DFT results

Formula	Space group	System	Theory	Remark	Result	measured
monoclinic B3 K1 O5	P21/c, monoclinic	-	vdW-DF2	-	volume 12.5 Å³/atom	-
Pt	-	-	rVV10	-	cell parameter a 4.018 angstrom	a = 3.93 Å (fcc, 300 K)
orthorhombic CaSiN2	-	-	RPBE	-	cell parameter a 5.218 angstrom; b-axis length 10.383 angstrom; unit-cell edge length c 14.940 angstrom	a = 5.123, b = 10.207, c = 14.823 Å (150 K, X-ray diffraction, on the paper's own axes)
orthorhombic I3 K1 O13 V2	Ima2, orthorhombic	-	r2SCAN+rVV10	-	calculated E_g^dir 1.79 eV	-
B2 YRh	Pm-3m	-	PBEsol	-	volume 19.4 Å³/atom	volume = 19.77 Å³/atom (diffraction)
marcasite RuP2	-	r²SCAN-relaxed geometry	B3LYP	-	calculated E_g^dir 2.17 eV	-
monoclinic Bi1 Mn1 O3	C2/c, monoclinic	-	PBE+U	-	volume 13.1 Å³/atom	-
NbI5	P-1	-	rev-vdW-DF2	-	cell parameter a 6.998 angstrom; b-axis length 7.579 angstrom; unit-cell edge length c 10.301 angstrom; lattice angle α 108.95 °; angle between the a and c axes 90.90 °; unit cell angle ∠(a, b) 116.34 °	a = 7.591, b = 10.322, c = 6.977 Å (X-ray diffraction, on the paper's own axes)
monoclinic Cu2 O2 Pb1	C2/c, monoclinic	-	optB86b-vdW	-	formation energy -0.78 eV/atom	-
stibnite-type Bi2S3	-	-	MS2	-	volume 25.2 Å³/atom	volume = 25.11 Å³/atom (diffraction)
L21 Ru2MnGe	-	-	HSEsol	-	cell parameter a 5.927 angstrom	a = 5.985 Å (L21, 298 K)
L21 Ru2VGe	-	-	LDA	in its own antiferromagnetic order	net magnetic moment μ 0.00 Bohr magnetons per atom	-
orthorhombic As2 O5	P212121, orthorhombic	-	r2SCAN+D3	-	cell parameter a 4.637 angstrom; b-axis length 8.417 angstrom; unit-cell edge length c 8.679 angstrom	a = 4.626, b = 8.45, c = 8.646 Å (diffraction, on the paper's own axes)
pyrochlore Y2Ti2O7	Fd-3m	-	HSE06	-	calculated E_g^dir 4.55 eV	-
spinel Co3S4	-	-	PBEsol	-	formation energy -0.57 eV/atom	formation enthalpy = -0.5318 eV/atom (298 K)
Mg3Al2Si3O12	Ia-3d	-	BEEF-vdW	without LO-TO splitting	highest phonon wavenumber at q = 0 (without LO–TO splitting) 1023 cm-1	-